First-principles data

Task: estimate the PBE+SOC result for fcc Ag.
Answer: mean carrier speed at the Fermi energy 14.18 10⁵ m/s, G_H 26.99 GPa, Young's modulus (Voigt–Reuss–Hill average) 73.67 GPa, elastic modulus C11 106.2 GPa, elastic modulus C12 82.96 GPa and elastic modulus C44 46.88 GPa
When it is measured, the shear modulus is 28 GPa (single crystal), the Young's modulus is 76 GPa (fcc, 293 K), the C11 is 122.2 GPa (fcc, single crystal, 298 K), the C12 is 93 GPa (cubic, single crystal, 298 K, adiabatic) and the C44 is 46.12 GPa (300 K, adiabatic).

Task: estimate the revTPSS result for Ba (space group P63/mmc) (remark: doubtful).
Answer: mean carrier speed at the Fermi energy 1.786 10⁵ m/s

Task: estimate the PBE result for cubic NiRhCuAl (space group F-43m).
Answer: mean carrier speed at the Fermi energy 3.346 10⁵ m/s

Q: What does PBEsol give for ScBN2 (space group P4/mmm)?
A: The mean carrier speed at the Fermi energy is 4.801 10⁵ m/s, the G_H is 133.0 GPa, the Young's modulus (Voigt–Reuss–Hill average) is 331.7 GPa, the elastic modulus C11 is 467.2 GPa, the elastic modulus C12 is 55.72 GPa and the elastic modulus C13 is 139.2 GPa.